Simulation summary

compound, space group, system, theory, remark, result, lab value
manganese germanium nitride, "P3m1, No. 156", -1% biaxial strain in the (0001) plane, PBEsol, not the ground state, net spin moment 0.56 μB per atom, -
rock salt thorium mononitride, -, -, rVV10, -, V/N 17.7 Å3/atom, volume = 17.01 Å³/atom (diffraction)
IrRh2Al3, C2/m, -1.2% biaxial strain in the (001) plane, PBEsol, -, average in-plane stress (tensile positive) -5.458 GPa, -
Ba2PbTi3O9, "P4/mmm, No. 123", -, MACE-MPA-0 (machine-learned potential), -, lowest zone-centre optic mode frequency (negative when imaginary) -212.6 1/cm, -
AgCu3O2, "R-3m, No. 166", at 8 GPa, PBEsol, doubtful, c lattice constant 9.086 Å, -
SnGeN2, "Ima2, No. 46", "+1% biaxial strain in the (001) plane, other dimensions held", PBE+D3, -, reciprocal of the direction-averaged inverse hole effective mass 0.648 mₑ, -
tungsten trioxide, "Pm-3m, No. 221", -1% biaxial strain in the (110) plane, CHGNet 0.3.0 (machine-learned potential), without LO-TO splitting, highest optical phonon frequency at Γ 532 1/cm, -
La2AlNiO6, "P4/mmm, No. 123", -1% biaxial strain in the (001) plane, SevenNet-0 (machine-learned potential), -, V/N 11.3 Å3/atom, -